SrMgGa in C2/m by r²SCAN -> real part of the dielectric constant at a wavelength of 633 nm -6.3, imaginary relative permittivity (2nk) at 633 nm 19
Ti4Ir2N in Fd-3m by r²SCAN -> Js 0.027 T, Fermi-level spin polarization 19 %
Zn₃MgS₄ in I4̄2m, #121 by HSE06 -> calculated smallest valence-to-conduction band separation at the same k-point 3.62 eV, calculated fundamental gap including spin–orbit effects 3.60 eV [measured: Zn0.75Mg0.25S (alloy, P63mc): band gap 3.95 eV (film, 300 K, optical transmission)]
LaSe₂O₆ in P2₁/c, #14 by r2SCAN shifted to the HSE06 gap -> n∞ 2.16, electronic dielectric constant 4.67, long-wavelength birefringence 0.472, birefringence at 589 nm 1.674, energy at which direct absorption first reaches 1 per micrometre 1.57 eV, calculated excess of the optical onset over the energy gap 0.04 eV
TiSe₂ in P6₃mc, #186 by r2SCAN+rVV10 -> Drude plasma frequency 1.55 eV, r.m.s. Fermi speed 3.03 ×10⁵ m/s, resistivity–mean free path product (ρλ) 78.3 ×10⁻¹⁶ Ω m², lowest free-carrier plasma energy 0.20 eV, maximum plasma frequency 1.90 eV, ρ × λ (best axis) 52.8 ×10⁻¹⁶ Ω m² [measured: TiSe2 (P-3m1): plasma energy 0.992 eV (single crystal, in the basal plane, 300 K, Drude-Lorentz fit to infrared reflectance)]
PbAlAtO6 in P312 by r²SCAN -> energy above the ground-state hull 132 meV per atom, mass per unit volume 7.05 g/cm^3, formation energy with SOC -1.145 eV atom⁻¹
Al₃Au₆Ca₂ in R3̄c, #167 by r²SCAN -> maximum ρλ over the transport axes 22.8 ×10⁻¹⁶ Ω m²
SnAlRu₂ in P4/mmm, #123 by r²SCAN -> principal EFG component Vzz at the Ru site -0.66 ×10²¹ V/m², ηQ(Ru) 0.00, absolute value of the nuclear quadrupole coupling constant of ruthenium 7.36 MHz, highest NQR transition frequency for Ru 2.21 MHz, principal EFG component Vzz at the Al site 0.34 ×10²¹ V/m², ηQ(Al) 0.00